First-principles data

Zn₂CdAl₂Se₆ [No. 1] | r²SCAN+D4 | calculated band-gap energy: 2.18 eV
Sn6SiS6O2 [Imm2] | rVV10 | atomic volume: 25.8 Å3/atom
MgTiGa₂ [No. 123], uniaxial strain ε = -0.8% along [001] | PET-OMAD-S (machine-learned potential) | atomic volume: 15.9 Å3/atom
ScGe₂ [No. 63], (001) biaxial strain, ε∥ = +2%, ε⊥ = 0 | r2SCAN meta-GGA (remark: without LO-TO splitting) | highest Γ-point phonon frequency: 256 1/cm
IrPdCuGa [No. 216] | DFT (PBEsol) | DOS within ~0.2 eV of EF: 0.356 states/eV per atom | average vF: 5.598 10⁵ m/s | G_VRH: 72.03 GPa | aggregate Young's modulus Y (VRH): 194.9 GPa | elastic stiffness c11: 268.3 GPa | elastic stiffness c12: 196.4 GPa
TaSe2 [R-3m], +2.25% shear strain between [1-100] and [11-20] | HSE06+D3(BJ) | lowest zone-centre optic mode frequency (negative when imaginary): 157.9 1/cm
ZnMoN₂ [No. 194], biaxially strained by -1.5% in the (101̄0) plane | PET-MAD-S 1.6+D3(BJ) (machine-learned potential) | lowest zone-centre optic mode frequency (negative when imaginary): 85.62 1/cm
ZrPtS3Te [P3m1] | PBEsol+SOC | DOS within ~0.2 eV of EF: 0.191 states/eV per atom
Ru₃CN₂ [No. 38] | vdW-DF2 | DOS within ~0.2 eV of EF: 0.703 states/eV per atom
Co₂NiAl [No. 123], uniaxial strain ε = -2% along [110] | DFT (PBEsol) | lowest zone-centre optic mode frequency (negative when imaginary): 190.7 1/cm
PdIn₂F₆ [No. 225] | DFT (PBEsol) | bulk modulus B0: 21 GPa
InGa₃As₂Sb₂ [No. 6] | DFT (PBEsol) | bulk modulus B0: 56 GPa
SrGe₄Se₅ [No. 71] | PET-MAD-S 1.6 (machine-learned potential) (remark: without LO-TO splitting) | highest Γ-point phonon frequency: 229 1/cm
Ti₂NbSi₂ [No. 127], uniaxial strain ε = +3% along [110] | r2SCAN meta-GGA | atomic volume: 15.5 Å3/atom
Zr₅MoC₂N₄ [No. 187] | r2SCAN meta-GGA | ab-plane electron-phonon resistivity at 300 K: 40.24 μΩ cm | e-ph resistivity at 300 K (I ∥ c): 92.17 μΩ cm | EPC constant λ: 0.503 | electron mean free path at 300 K: 4.524 nm
MgTa₂O₆ [No. 136], biaxially strained by +1.5% in the (001) plane | r2SCAN meta-GGA | length of lattice vector a: 4.795 Å | c: 9.114 Å | crystal density: 7.642 g/cm^3 | average nearest-neighbor distance: 1.994 Å | min. O–1NN distance: 1.972 Å | maximum first-shell O–neighbour separation r_max: 2.119 Å [lab value: unstrained MgTa2O6 (tri-rutile, P42/mnm): a = 4.719, c = 9.2 Å (powder, diffraction)]
tetragonal VIr, +1.8% shear deformation between [110] and [001] | PBEsol+D3(BJ)-ATM (remark: without LO-TO splitting) | highest Γ-point phonon frequency: 262 1/cm
TaW₂N₃ [No. 155] | r2SCAN meta-GGA | (ρλ)_c: 6.867 10⁻¹⁶ Ω m²
SrCoSi₆ [No. 123] | r2SCAN meta-GGA | DOS within ~0.2 eV of EF: 0.246 states/eV per atom
Zn₂SiO₄ [No. 164] | DFT (PBEsol) | hole effective mass (harmonic mean over directions): 1.287 m_0 | G_VRH: 32.93 GPa | aggregate Young's modulus Y (VRH): 91.53 GPa | elastic stiffness c11: 156.6 GPa | elastic stiffness c12: 126.3 GPa
Ru₃Zn [No. 123] | MACE-MPA-0 (machine-learned potential) | G_VRH: 107.0 GPa | aggregate Young's modulus Y (VRH): 278.4 GPa | elastic stiffness c11: 425.1 GPa | elastic stiffness c12: 117.2 GPa | elastic stiffness c13: 199.3 GPa | elastic stiffness c33: 249.5 GPa
Nb3Ru [Fm-3m] | HSE06 hybrid DFT | formation energy: -0.29 eV per atom
Mo₂ReSSe₅ [No. 8], biaxially strained by -0.8% in the (001) plane | rVV10 | atomic volume: 20.4 Å3/atom
TlInMo₂O₈ [No. 164] | DFT-LDA | calculated band-gap energy: 3.37 eV
Ag₂O₃ [No. 43], uniaxial strain ε = +3% along [001] | DFT (PBEsol) | total energy per atom referenced to zero strain: 1.144 meV per atom | uniaxial stress (tension positive): 0.984 GPa
AuGaSSe [No. 24], lattice fixed to that of AgGaSSe | HSE06 hybrid DFT | calculated band-gap energy: 0.69 eV
ordered GaP₀.₈As₀.₂ [No. 160] | MS0 | formation energy: -0.42 eV per atom
HfTiCN [No. 51] | HSE06 hybrid DFT | DOS within ~0.2 eV of EF: 0.330 states/eV per atom
LiBaScP2 [I-4m2] | DFT (PBEsol) (remark: doubtful) | mean high-frequency relative permittivity: 10.42 | n_avg (long-wavelength limit, mean over directions): 3.228
MgPt₆Al [No. 123] | DFT (PBEsol) | DOS within ~0.2 eV of EF: 0.691 states/eV per atom | G_VRH: 98.03 GPa | aggregate Young's modulus Y (VRH): 257.7 GPa | elastic stiffness c11: 318.3 GPa | elastic stiffness c12: 186.8 GPa | elastic stiffness c13: 187.5 GPa
Hf₄InPC₂ [No. 187] | r²SCAN+SOC | atomic volume: 16.4 Å3/atom
NaBiSe₂ [No. 166] | mBEEF | atomic volume: 26.8 Å3/atom